Computed values

Calculations on Ga3Sr3Ge2SbO14 [No. 150] with PBEsol ΔSCF, scaled to measurement yield an estimated energy of the first Ce³⁺ 4f–5d absorption band of 3.45 eV.
With HSE06+D3, we obtain for GeSb4S7 [No. 164] a magnetization M of 0.00 μB/atom.
Calculations on Ge5TeSe4 [No. 12] with DFT-HSE06 yield a calculated Eg^dir of 0.29 eV and a bandgap calculated with spin–orbit coupling (SOC) of 0.24 eV.
Calculations on TlLa3O6 [Ia-3] with DFT-HSE06 yield a calculated Eg^dir of 2.56 eV, a bandgap calculated with spin–orbit coupling (SOC) of 2.37 eV, a calculated density of 6.83 g/cm³ and an E_compound − E_competing phases of 77 meV per atom.
Calculations on In4IrSr [No. 51] with r²SCAN+rVV10 yield an E_form of -0.48 eV/atom.
With r²SCAN+U, we obtain for CoLi4SbO6(10-1) [No. 5] an adsorption energy of H2O at a cation site of -0.61 eV, an adsorption energy of NH3 at a cation site of -0.81 eV and a relative energy of adsorption ΔEad(H2O) − ΔEad(NH3) at a surface metal or metalloid ion of 0.20 eV.
With DFT-r2SCAN, we obtain for Nb36SnSr5O96 [No. 5] an E_form of -2.93 eV/atom.
With r²SCAN+rVV10, we obtain for MgBaSi [No. 62] a V/N of 27.4 Å3/atom. In the lab, MgBaSi (P4/nmm) shows a volume of 27.88 Å³/atom (diffraction).
Calculations on a neutral Se vacancy in SbAsSe3 [No. 62] (Se-rich) with HSE06+D3 yield a ΔEf of 1.67 eV.
With G0W0@HSE06, we obtain for Cu2CrSe4 [P-42m] (start: HSE06) a lowest direct HSE06+G0W0 bandgap of 0.97 eV and a difference between the lowest direct and fundamental band gaps (E_dir − Eg) from G₀W₀ on top of HSE06 of 0.13 eV.
With r²SCAN+rVV10, we obtain for GeMoO2 [R-3m] a bulk modulus B of 157 GPa.
Calculations on AlNa3As2(010) [No. 72] with DFT-r2SCAN (remark: on (010), C next to Na, H to As and Na) yield a r2SCAN E_act for surface dissociation of CH4 (gas-phase initial state) of 1.762 eV, a dissociation barrier of adsorbed CH4 (r2SCAN) of 1.88 eV and a TS energy for CH4 bond scission calculated with the r2SCAN meta-GGA of 1.76 eV.
Calculations on SnGe4Te4Se [No. 160] with the study of doping limits (r²SCAN, against HSE06's band edges) yield an n-type Fermi-level limit below EC of 0.66 eV and a p-type pinning energy relative to the VBM of -0.36 eV.
With r²SCAN+rVV10, we obtain for In4Se5S [No. 12] an elongation of the equilibrium morphology of 1.24, a dominant facet family's share of the equilibrium crystal shape (ECS) area of 28 %, an average surface energy γ_avg of the Wulff particle of 0.331 J/m², an energy of formation for a particle 5 nanometres in size of -0.556 eV/atom and a sphericity of the equilibrium crystal shape of 0.90.
Calculations on Mg5Te4S [No. 82] with DFT-HSE06 yield a calculated E_gap of 3.30 eV.
With r²SCAN+rVV10, we obtain for the (31-1) surface of Ba2LaBiO6 [C2/m] (remark: perhaps lowered by a distortion) a specific surface energy of 1.05 J/m².